Calculated properties

Within HSEsol, CaPtO<sub>3</sub> (Cmcm, #63) is found to have a stiffness matrix element C33 of 371 GPa, a stiffness matrix element C44 of 76.2 GPa and a stiffness matrix element C66 of 98.8 GPa.
Within BLYP, Nb<sub>2</sub>CAs MAX phase is found to have a stiffness matrix element C33 of 313 GPa, a stiffness matrix element C44 of 137 GPa and a stiffness matrix element C66 of 96.2 GPa.
Within DFT-r2SCAN, rock-salt lead telluride (Fm-3m, #225) is found to have a stiffness matrix element C33 of 114 GPa, a stiffness matrix element C44 of 15.4 GPa and a stiffness matrix element C66 of 15.4 GPa. In the lab, PbTe (Fm-3m) shows a C44 of 13.22 GPa (rock salt, 300 K).
Within r2SCAN+rVV10, α-zirconium (P6<sub>3</sub>/mmc, #194) is found to have a stiffness matrix element C33 of 172 GPa, a stiffness matrix element C44 of 33.4 GPa and a stiffness matrix element C66 of 45.9 GPa. When Zr (P63/mmc) is measured, the C33 is 164.8 GPa (single crystal, ultrasonic), the C44 is 32 GPa (single crystal, ultrasonic) and the C66 is 35.5 GPa (α, single crystal).
Within PBE0, PrAlO3 (R-3c) is found to have a stiffness matrix element C33 of 428 GPa, a stiffness matrix element C44 of 128 GPa and a stiffness matrix element C66 of 116 GPa.
Within revPBE, rock-salt rubidium bromide is found to have a stiffness matrix element C33 of 19.3 GPa, a stiffness matrix element C44 of 4.2 GPa and a stiffness matrix element C66 of 4.2 GPa. In the lab, it shows a C44 of 3.8 GPa (NaCl type, single crystal, 298 K).
karelianite (vanadium(III) oxide) was studied in SCAN, where its stiffness matrix element C33 equals 351 GPa, its stiffness matrix element C44 equals 116 GPa and its stiffness matrix element C66 equals 96.9 GPa. Experiment gives V2O3 (R-3c) a C33 of 336 GPa (high-temperature metallic phase, 273 K) and a C44 of 80 GPa (trigonal, single crystal, 293 K, ultrasonic).
Within MS2, pyrochlore lanthanum zirconate is found to have a stiffness matrix element C33 of 279 GPa, a stiffness matrix element C44 of 91.5 GPa and a stiffness matrix element C66 of 91.5 GPa.
Within optB86b-vdW, Ba<sub>4</sub>Ru<sub>3</sub>O<sub>10</sub> (Cmce, #64) is found to have a stiffness matrix element C33 of 165 GPa, a stiffness matrix element C44 of 49.1 GPa and a stiffness matrix element C66 of 43.3 GPa.
Within revTPSS, half-Heusler ErPdBi is found to have a stiffness matrix element C33 of 145 GPa, a stiffness matrix element C44 of 44.4 GPa and a stiffness matrix element C66 of 44.4 GPa.
hcp osmium was studied in revPBE+D3, where its stiffness matrix element C33 equals 896 GPa, its stiffness matrix element C44 equals 279 GPa and its stiffness matrix element C66 equals 281 GPa. When it is measured, the C33 is 819.9 GPa (single crystal, 300 K), the C44 is 259.2 GPa (single crystal, 300 K) and the C66 is 268 GPa (single crystal).
aluminum antimonide was studied in PBE+D3, where its stiffness matrix element C33 equals 81.3 GPa, its stiffness matrix element C44 equals 38.0 GPa and its stiffness matrix element C66 equals 38.0 GPa. In experiments on it, the C44 is 41.5 GPa (300 K).
zinc-blende cadmium sulphide (F-43m, #216) was studied in revTPSS, where its stiffness matrix element C33 equals 66.6 GPa, its stiffness matrix element C44 equals 23.2 GPa and its stiffness matrix element C66 equals 23.2 GPa.
C15 ZrMo<sub>2</sub> was studied in HSE06+D3, where its stiffness matrix element C33 equals 309 GPa, its stiffness matrix element C44 equals 82.3 GPa and its stiffness matrix element C66 equals 82.3 GPa.
CoBr2 (P-3m1) was studied in DFT (LDA), where its stiffness matrix element C33 equals 29.7 GPa, its stiffness matrix element C44 equals 8.8 GPa and its stiffness matrix element C66 equals 32.2 GPa.
Within RPBE, LuMnO3 (P63cm) is found to have a stiffness matrix element C33 of 300 GPa, a stiffness matrix element C44 of 90.2 GPa and a stiffness matrix element C66 of 52.8 GPa.